First-principles data

Task: estimate the r²SCANh result for tetragonal Pb₂OS [P4̄m2].
Answer: theoretical smallest direct gap 1.333 eV

Q: What does GGA-PBEsol give for a freestanding sheet of In₂PBr (+2.4% biaxial strain in its plane)?
A: The theoretical smallest direct gap is 0.794 eV.

Task: estimate the BLYP result for orthorhombic SnSi₂O₆ [C222].
Answer: theoretical smallest direct gap 3.000 eV

Q: What does PBE+D3(BJ) give for 2H-tungsten diselenide (+2.4% biaxial strain in the (0001) plane)?
A: The theoretical smallest direct gap is 1.292 eV.
When WSe2 (P63/mmc) is measured, the smallest direct gap is 1.69 eV (as the energy of the A exciton, extrapolated to 0 K, by reflectance contrast spectroscopy, on a flake 20 nm thick).